Calculated properties

| Formula | Symmetry | Case | Method | Volume [Å³/atom] | experiment |
|---|---|---|---|---|---|
| HgPbO2 | R-3m | - | DFT-PBEsol | 20 | - |
| zinc-blende GaSb | F-43m | +2.4% biaxial strain in the (001) plane | DFT-PBEsol | 29 | - |
| wurtzite boron monophosphide | - | 6 GPa | DFT (LDA) | 11 | BP (F-43m) at ambient pressure: volume 11.68 Å³/atom (diffraction) |
| CdHgSe2 | R3m | - | DFT-PBEsol | 29 | - |
| alpha-elemental tin | Fd-3m | biaxially strained by +4.5% in the (001) plane | DFT-PBE | 39 | unstrained Sn (Fd-3m): volume 34.19 Å³/atom (diffraction) |
| ordered SrMo0.5W0.5O4 | I-4 | - | DFT (LDA) | 14 | - |
| L12 Ni3Ge | Pm-3m | - | DFT-r2SCAN | 11 | - |
| gallium monophosphide (GaP) | - | biaxially strained by -0.75% in the (001) plane | MACE-MPA-0 (machine-learned potential) | 21 | unstrained GaP (F-43m): volume 20.24 Å³/atom (diffraction) |